Calculated properties

Within PET-OMAD-S (machine-learned potential), LaI3 (space group Fm-3m) is found to have an average volume per atom of 34 Å³ per atom. Within GGA-PBEsol, double perovskite Ba2MgWO6 (space group Fm-3m) is found to have an average volume per atom of 13 Å³ per atom. Measurements on it find a volume of 13.35 Å³/atom (diffraction). fcc Ir (space group Fm-3m) was studied in r²SCAN, where its average volume per atom equals 14 Å³ per atom. In the lab, it shows a volume of 14.15 Å³/atom (diffraction). Within r²SCAN, InAl2P2As (space group P3m1) is found to have an average volume per atom of 23 Å³ per atom. InAl2NAs2 (space group I-4m2) (+2% isotropic strain within the (001) plane) was studied in GGA-PBE, where its average volume per atom equals 20 Å³ per atom. LiGaSb (space group P63/mmc) was studied in GGA-PBEsol, where its average volume per atom equals 20 Å³ per atom. Within PET-OMat-S (machine-learned potential), AuCu3-type YIn3 (space group Pm-3m) (+0.5% biaxial strain in the (001) plane) is found to have an average volume per atom of 25 Å³ per atom. Experimentally, unstrained YIn3 (Pm-3m) has a volume of 24.33 Å³/atom (diffraction). AlB2N3 (space group I-4m2) (+1.6% isotropic strain within the (001) plane) was studied in MS2, where its average volume per atom equals 7 Å³ per atom. InSb-I was studied in DFT-LDA, where its average volume per atom equals 34 Å³ per atom. Experimentally, InSb (F-43m) has a volume of 33.85 Å³/atom (diffraction). Within r²SCAN, Sn2Cu (space group P-3m1) is found to have an average volume per atom of 22 Å³ per atom. Within GGA-PBEsol, C15 ZrZn2 (space group Fd-3m) (uniaxial [001] strain of -3%) is found to have an average volume per atom of 16 Å³ per atom. Measurements on unstrained ZrZn2 (Fd-3m) find a volume of 16.86 Å³/atom (diffraction). zinc-blende ZnS (space group F-43m) (+1% uniaxial strain along [110]) was studied in r²SCAN, where its average volume per atom equals 20 Å³ per atom. In experiments on unstrained ZnS (F-43m), the volume is 19.09 Å³/atom (diffraction). Ta3NbC4 (space group Pm-3m) was studied in r²SCAN, where its average volume per atom equals 11 Å³ per atom. Within PET-MAD-S 1.6 (machine-learned potential), ZrO2 (space group P42/nmc) (at 7.5 GPa) is found to have an average volume per atom of 11 Å³ per atom. As measured, ZrO2 (P42/nmc) at ambient pressure has a volume of 11.13 Å³/atom (diffraction). c-BN (under an applied pressure of 20 GPa) was studied in GGA-PBE, where its average volume per atom equals 6 Å³ per atom. When BN (F-43m) at ambient pressure is measured, the volume is 5.91 Å³/atom (diffraction). fcc Sn was studied in GGA-PBEsol, where its average volume per atom equals 27 Å³ per atom. In the lab, Sn (I41/amd) shows a volume of 27.06 Å³/atom (298 K, diffraction).